| Compound | Symmetry | measured | Method | Remark | Result |
|---|---|---|---|---|---|
| hexagonal BaS | #194 | BaS (Fm-3m): highest zone-centre phonon 150 cm⁻¹ (infrared reflection TO mode) | r2SCAN | without LO-TO splitting | ω_max(Γ) 254 cm^-1 |
| monoclinic Zn3SSeTe | #8 | - | r²SCAN+D3(BJ)-ATM | - | lowest zone-centre optic mode frequency (negative when imaginary) 62.60 cm^-1; average high-frequency dielectric constant 6.625; orientationally averaged refractive index in the long-wavelength limit 2.574 |
| CoBiS | Pmn21 | - | r2SCAN | - | atomic volume 18.2 Å³/atom |
| tetragonal Be2PAt | #122 | - | PBEsol | - | ΔEf -0.23 eV/atom |
| trigonal CdHgBe2Te4 | #156 | - | PBEsol | - | calculated band gap Eg 0.56 eV |
| cubic MgSiF6 | #225 | - | MS0 | - | CBM effective mass 0.57 m₀ |
| orthorhombic FrRb3TeSe | #24 | - | r2SCAN | - | atomic volume 50.4 Å³/atom |
| rhombohedral MgCd2Zn2Te5 | #160 | - | PBEsol | - | elastic tensor component C13 27.84 GPa; elastic tensor component C33 78.11 GPa; elastic tensor component C44 12.80 GPa; Poisson's ratio (Voigt–Reuss–Hill average) 0.335; longitudinal acoustic velocity (polycrystalline average) 3.441 km/s; speed of sound (shear waves, polycrystal) 1.715 km/s |